DFT results

crystal  symmetry  system  functional  ionization potential (IP) [eV]  observed
CdBaO2  P4/mmm  (101) surface  DFT-r2SCAN  3.8  -
AlBO3  C2/c  (100) surface  DFT-r2SCAN  7.2  -
MgLiPO4  Pnma  (101) surface  DFT-r2SCAN  5.8  -
BiPO4  C2/c  (010) surface  DFT-r2SCAN  7.4  -
IrMgPb2O6  C2/m  (31-1) surface  DFT-r2SCAN  5.2  -
MoMg3N4  P2/c  (10-1) surface  DFT-r2SCAN  4.5  -
Mn4CsAsS3  Cmcm  (010) surface  DFT-r2SCAN  5.9  -
BeInAl2SiN5  P21  (101) surface  DFT-r2SCAN  5.3  -
KSb  P21/c  (100) surface  DFT-r2SCAN  2.8  -
HgLiNaO2  P4/nmm  (001) surface  DFT-r2SCAN  4.0  -
SiF4  I-43m  (110) surface  DFT-r2SCAN  11.1  -
CaMg2Se3  I4/mmm  (110) surface  r2SCAN+rVV10  5.2  -
BaHg2As2O8  P-1  (101) surface  DFT-r2SCAN  7.0  -
ZnNaP  P63/mmc  (0001) surface  DFT-r2SCAN  2.1  -
Bi4As2Te3  P-3m1  (0001) surface  r2SCAN+D4  5.2  -
TiO2  P42/n  (001) surface  DFT-r2SCAN  8.0  TiO2 (P42/mnm): ionisation energy 7.57 eV (single crystal, (001) face, UPS work function plus XPS valence-band edge)
BeCaO2  I-42d  (110) surface  DFT-r2SCAN  4.7  -
Mn2Ba3As2Te2  R-3m  (10-17) surface  DFT-r2SCAN  3.8  -
CaSnN2  R-3m  (10-14) surface  DFT-r2SCAN  4.0  -
Ca4P2Te  I-42d  (100) surface  DFT-r2SCAN  4.4  -
GaSnSb  P63mc  (11-20) surface  r2SCAN+rVV10  4.8  -
NaInSnSb  R-3m  (0001) surface  r2SCAN+rVV10  2.4  -
Li2GeS3  Cmc21  (100) surface  DFT-r2SCAN  6.2  -
TiPb2O4  P42/mbc  (110) surface  r2SCAN+rVV10  4.6  -